Simulation summary

PBEsol run on 3R-AgInO2, (0001) biaxial strain, ε = -0.5% finished: length of lattice vector a = 3.263 angstrom, lattice parameter c = 18.87 angstrom, mass per unit volume = 7.293 g/cm3, mean NN distance = 2.090 angstrom, shortest O–neighbor distance in the first coordination shell = 2.063 angstrom, longest O–neighbour distance in the first coordination sphere = 2.172 angstrom [lab value: unstrained AgInO2 (3-layer polytype, R-3m): a = 3.276, c = 18.875 Å (powder X-ray diffraction)]
PBEsol run on Sr2CeWS6 [P4/mmm, no. 123], under an applied pressure of 8 GPa finished: length of lattice vector a = 4.804 angstrom, lattice parameter c = 9.671 angstrom, mass per unit volume = 5.145 g/cm3, mean NN distance = 2.576 angstrom, shortest W–neighbor distance in the first coordination shell = 2.318 angstrom, longest W–neighbour distance in the first coordination sphere = 2.402 angstrom
PBEsol run on Ni3Al4 [C2/m, no. 12], -1% uniaxial deformation along [010] finished: length of lattice vector a = 11.32 angstrom, b lattice parameter = 3.803 angstrom, lattice parameter c = 4.770 angstrom, mass per unit volume = 4.819 g/cm3, mean NN distance = 2.389 angstrom, shortest Ni–neighbor distance in the first coordination shell = 2.377 angstrom
PBEsol run on HfNb2CN2 [Imm2, no. 44], +2.4% uniaxial deformation along [010] finished: length of lattice vector a = 3.128 angstrom, b lattice parameter = 4.508 angstrom, lattice parameter c = 9.506 angstrom, mass per unit volume = 10.02 g/cm3, mean NN distance = 2.204 angstrom, shortest C–neighbor distance in the first coordination shell = 2.171 angstrom
LDA run on SnSi7C8 [P3m1, no. 156] finished: length of lattice vector a = 3.125 angstrom, lattice parameter c = 20.53 angstrom, mass per unit volume = 3.934 g/cm3, mean NN distance = 1.887 angstrom
PBE run on KLaZr2O6 [I-42m, no. 121], (001) biaxial strain, ε = +1.6% finished: length of lattice vector a = 5.872 angstrom, lattice parameter c = 8.374 angstrom, mass per unit volume = 5.250 g/cm3, mean NN distance = 2.221 angstrom, shortest Zr–neighbor distance in the first coordination shell = 2.093 angstrom, longest Zr–neighbour distance in the first coordination sphere = 2.141 angstrom
PBEsol run on Cd2SSe [P3m1, no. 156], ordering with P3m1 symmetry, 50% of pairs unlike finished: length of lattice vector a = 4.204 angstrom, lattice parameter c = 20.60 angstrom, mass per unit volume = 5.307 g/cm3, mean NN distance = 2.548 angstrom
PBE+D3(BJ) run on AuBiAsBr [R3m, no. 160] finished: length of lattice vector a = 4.011 angstrom, lattice parameter c = 26.50 angstrom, mass per unit volume = 7.568 g/cm3, mean NN distance = 2.575 angstrom